Calculations on NaAgGeF6 [P321, No. 150] with HSE06 yield an E_f of -2.4 eV per atom.
With r2SCAN, we obtain for a (010) slab of zinc cobalt selenide Zn3CoSe4 [Pmc21, No. 26] a surface energy of 0.4 J/m2.
With r2SCAN+U, we obtain for the manganese titanium vanadium oxide MnTiV4O14 [R-3, No. 148] an energy relative to competing phases of 15 meV atom⁻¹.
With r2SCAN, we obtain for the aluminum titanium nitride Al2TiN2 [P-6m2, No. 187] a shear modulus G of 92 GPa and a Young's modulus of elasticity of 235 GPa.
Calculations on a neutral Mo vacancy defect (Va_Mo) in vanadium molybdenum oxide V2Mo3O12 [P21/c, No. 14] (Mo-rich chemical potentials) with r2SCAN+rVV10 yield a formation enthalpy of 4.5 eV.
Calculations on La2Ni3 intermetallic [Cmcm, No. 63] with r2SCAN yield a volume of 21 Å³ per atom. Experiment gives La2Ni3 (Cmce) a volume of 19.68 Å³/atom (diffraction).
With r2SCAN, we obtain for Ni3IrPt2 [C2/m] a volume of 13 Å³ per atom.
Calculations on the calcium copper magnesium fluoride Ca7CuMg16F48 [C2/m, No. 12] with r2SCAN0 yield a volume of 13 Å³ per atom.
With r2SCAN, we obtain for the (221) surface of L12 LaPb3 [Pm-3m] a vacuum work function of 3.5 eV.
Calculations on the platinum telluride Pt2Te3 [R-3, No. 148] with r2SCAN yield a shear modulus G of 21 GPa and a Young's modulus of elasticity of 55 GPa.
With r2SCAN+rVV10, we obtain for BaIr2Sb2 [C2/c] a net magnetization of 0.0 μB per atom.
With r2SCAN, we obtain for a (10-12) slab of aluminum niobium oxide AlNbO3 [P-6m2, No. 187] (remark: may be polar) a surface energy of 2.2 J/m2.